(010) ordered AlP0.5Sb0.5 surface (Cm, No. 8), 4.1 Å slab by DFT (PBE) → ionization energy 5.46 eV
(110) GaP surface, 5.8 Å slab by WC → ionization energy 5.43 eV; vs observed: ionisation energy = 6.01 eV ((110) face)
SnSb2Te4 (R-3m, No. 166), free-standing 2D crystal, 1L by rev-vdW-DF2 → ionization energy 5.11 eV
1T-HfSe2 (P-3m1, No. 164), free-standing 2D crystal, 1L by PBE0@PBE → ionization energy 6.27 eV
(11-20) Ga3AsSb2 surface (P3m1, No. 156), 8.6 Å slab by DFT (PBEsol) → ionization energy 4.60 eV
BaFe2PAs (I4mm), (100) surface, 3.9 Å film by RPBE (remark: doubtful) → ionization energy 3.91 eV
2H-SnS2 (P-3m1), sheet, 2 layers by PBE+D3 → ionization energy 6.77 eV; vs observed: SnS2 (P-3m1): ionisation energy = 6.44 eV (single crystal, 300 K, slight surface contamination, possible band bending, XPS)
HfPtS4 (P2/m, No. 10), free-standing 2D crystal, number of layers: 2 by DFT (PBEsol) (remark: doubtful: the cells may differ in a second way, such as a distortion that only some of them made, so their differences needn't come from the stated change) → ionization energy 6.23 eV
wurtzite ZnO (P63mc), (10-10) surface, 11.2 Å film by DFT (PBEsol) → ionization energy 5.85 eV; vs observed: ionisation energy = 7.82 eV ((10-10) face)
YOI (P4/nmm, No. 129), free-standing 2D crystal, number of layers: 2 by DFT-LDA → ionization energy 6.46 eV
(11-20) InGaAlSb3 surface (P3m1, No. 156), 8.9 Å slab by DFT (PBEsol) → ionization energy 4.69 eV
W3S4Se2 (Cm), sheet, 1 layer by PBE+D3(BJ) (remark: doubtful) → ionization energy 5.70 eV
(010) Ga2AlAs3 surface (Imm2, No. 44), 12.2 Å slab by vdW-DF-C09 → ionization energy 5.07 eV
(0001) Rb3Bi surface (P6_3/mmc, No. 194), 17.4 Å slab by r2SCAN meta-GGA → ionization energy 2.10 eV
(110) BC8 Ge surface, slab thickness 9.7 Å, H-passivated by DFT-LDA → ionization energy 3.92 eV
RbLi2H3 (P-3m1), (11-20) surface, 8.3 Å film by HSE06 hybrid DFT (remark: doubtful: the cells may differ in a second way, such as a distortion that only some of them made, so their differences needn't come from the stated change) → ionization energy 3.99 eV